Calculations on trigonal YScPd2Ga2(11-20) surface (space group P-3m1) (8.8 Å film) with PBEsol yield a surface formation energy of 1.66 J/m^2.
With r2SCAN+rVV10, we obtain for Si_Ge in tetragonal YNi2GeP (space group I4mm) (1 in 5) a ΔE_sub of -0.49 eV.
With SevenNet-l3i5 (machine-learned potential), we obtain for orthorhombic Zr3Mn3Ir3Si2Ge (space group Imm2) an E_f of -0.53 eV/atom.
With optPBE-vdW, we obtain for Ag_Cu (site 1 of 3) in orthorhombic Au3Cu5 (space group Cmmm) (1 in 20) a density of states N(E) averaged over approximately E_F ± 0.4 eV of 0.284 states/eV per atom.
Calculations on tetragonal TiTaMn(1 1 0) surface (space group I4mm) (10.7 Å film) with LDA yield a density of states N(E) averaged over approximately E_F ± 0.2 eV of 0.846 states/eV per atom.
With r2SCAN, we obtain for S substituting for Te (3-fold site) in Fe3Te4 (space group R-3) (1 in 16) a lattice parameter a of 9.972 Å, a lattice parameter c of 11.34 Å, a ⟨d⟩ from the doped site to its 3 NNs of 2.245 Å and a relative change in mean atomic volume of -0.485 %.
Calculations on tetragonal Ir3RhAl4 (space group I4/mmm) with PBEsol yield an elastic modulus C33 of 343.1 GPa, an elastic modulus C44 of 132.1 GPa, a Poisson's ratio from the Hill-averaged bulk and shear moduli of 0.300, a polycrystalline longitudinal elastic wave velocity v_l of 5.590 km/s, a polycrystalline shear wave velocity of 2.985 km/s and a Debye temperature from elastic constants of 419.0 K.
With HSE06, we obtain for neutral V_Te (next to 6 Ge) in rhombohedral Sn2Ge2STe3 (space group R3m) (32-atom cell, from the pure elements) (remark: doubtful: it includes the strain energy of another functional's geometry) an energy of formation of 2.11 eV.
With r2SCAN+D3(BJ), we obtain for a sheet of HfSSe (space group C2/m) (1 layer) a nearest-neighbor distance averaged over all atoms of 2.585 Å, a geometric thickness (center to center of the outermost atoms) of 3.199 Å, a lattice parameter a of 3.698 Å and a b lattice parameter of 6.396 Å.
Calculations on Y substituting for In in a sheet of InCl3 (1 in 8) with HSE03 yield an ionisation energy of 9.05 eV.
Calculations on Ga2SeTe2 (space group Cm) with r2SCANh yield a calculated bandgap of 2.03 eV. Measurements on Ga2SeTe2 (defect zincblende, vacancies without long-range order, F-43m) find a band gap of 1.27 eV (optical transmission and reflectance).
With r2SCAN, we obtain for hexagonal Ti2InN(11-20) surface (space group P6_3/mmc) (4.6 Å film) a surface formation energy of 1.85 J/m^2.
Calculations on orthorhombic HfTi7N4(0 1 0) surface (space group Imm2) (3.5 Å film) with PBEsol yield a density of states N(E) averaged over approximately E_F ± 0.2 eV of 0.851 states/eV per atom.
Calculations on monoclinic La2Al2SiGeO10 (space group C2) with HSE06 yield an average nearest-neighbor distance around Ge (CN = 4) of 1.745 Å and an average nearest-neighbor distance around Si (CN = 4) of 1.641 Å.
Calculations on orthorhombic Cs2AgAuBr5Cl (space group Fmm2) with r2SCAN yield a mean nearest-neighbour (NN) separation for bromine of 2.499 Å.
With BEEF-vdW, we obtain for NaRhS2 (space group P-3m1) an E_f of -0.81 eV/atom.
With LDA, we obtain for neutral Cu_i in orthorhombic Cu2O3 (space group Cmmm) (30-atom cell) a density of states N(E) averaged over approximately E_F ± 0.4 eV of 0.667 states/eV per atom, a total spin moment per cell of 0.000 Bohr magnetons and a maximum local spin moment of 0.000 Bohr magnetons.
Calculations on Re substituting for Zn in zinc-blende ZnS (space group F-43m) (12.5% Re) with TM yield a calculated largest energy gap near the Fermi level of 1.190 eV and a calculated E_LUMO − E_HOMO of 0.000 eV. Experiment gives undoped ZnS (β, F-43m) a band gap of 3.6 eV (0 K).
With SOGGA, we obtain for the (001) surface of PtSbSe (space group P213) (9.5 Å film) a work function Φ of 4.64 eV.
Calculations on tetragonal WRu3(1 0 0) surface (space group I4/mmm) (9.5 Å film) with r2SCAN yield a surface formation energy of 3.29 J/m^2.
With sX-LDA, we obtain for orthorhombic InGaPSb(1 0 0) surface (space group Pmm2) (10.5 Å film) a calculated minimum direct energy gap of 0.757 eV.
With r2SCAN, we obtain for Zn4Si3GeO12 (space group P-1) an average volume per atom of 8.5 Å^3/atom.
With PET-OMat-S+D3(BJ) (machine-learned potential), we obtain for neutral Si_Nb in monoclinic Nb2RuSi2 (space group C2/m) (30-atom cell, from the pure elements) an energy of formation of 1.76 eV.
Calculations on neutral Li_i in tetragonal Zn4S2SeTe (space group I-4) (32-atom cell, from the pure elements) with HSE06 (remark: doubtful: it includes the strain energy of another functional's geometry) yield an energy of formation of 1.24 eV.
With PBEsol+DMFT, we obtain for a neutral Ru-on-Si antisite in VRu3Si2 (space group P4/mmm) (24-atom cell) a long-time d-shell moment in the paramagnet (maximum over sites) of 0.432 Bohr magnetons and a highest instantaneous on-site magnetic moment of the d electrons of 1.893 Bohr magnetons.
With r2SCAN, we obtain for neutral V_O (site 1 of 4) in triclinic LuWO4Cl (space group P-1) (28-atom cell, from the pure elements) (remark: doubtful: it includes the strain energy of another functional's geometry) an energy of formation of 5.59 eV.
With PBEsol+DMFT, we obtain for tetragonal VPt7(1 0 0) surface (space group I4/mmm) (5.8 Å film) a long-time d-shell moment in the paramagnet (maximum over sites) of 1.206 Bohr magnetons, a highest instantaneous on-site magnetic moment of the d electrons of 2.224 Bohr magnetons and an effective mass enhancement of 1.269.
With BLYP, we obtain for neutral Ni_Ir in orthorhombic Ti3Ir2NiInAl2 (space group Amm2) (27-atom cell, from the pure elements) (remark: doubtful: it includes the strain energy of another functional's geometry) an energy of formation of 1.14 eV.
Calculations on monoclinic Sn2Si7C3 (space group Cm) with r2SCAN yield a calculated bandgap of 0.00 eV.
Calculations on neutral O_i in orthorhombic ScAl3N4 (space group Amm2) (64-atom cell, from the pure elements) with WC (remark: doubtful: it includes the strain energy of another functional's geometry) yield an energy of formation of 0.02 eV.
With optB88-vdW, we obtain for hexagonal Pt3In2 (space group P6_3/mmc) a density of states N(E) averaged over approximately E_F ± 0.4 eV of 0.233 states/eV per atom.
With r2SCAN, we obtain for tetragonal AgIn5Se8 (space group P-42m) a K_0 of 30 GPa.